{"formula": "Hf2AlSi2 (hafnium aluminum silicide)", "sg": "C2/m, No. 12", "xc": "PET-OMAD-S (machine-learned potential)", "V/N [Å^3/atom]": 16.4}
{"formula": "SrAl2O4", "sg": "P6322", "expt.": "SrAl2O4 (P21): volume 13.71 Å³/atom (diffraction)", "xc": "MS2", "V/N [Å^3/atom]": 14.0}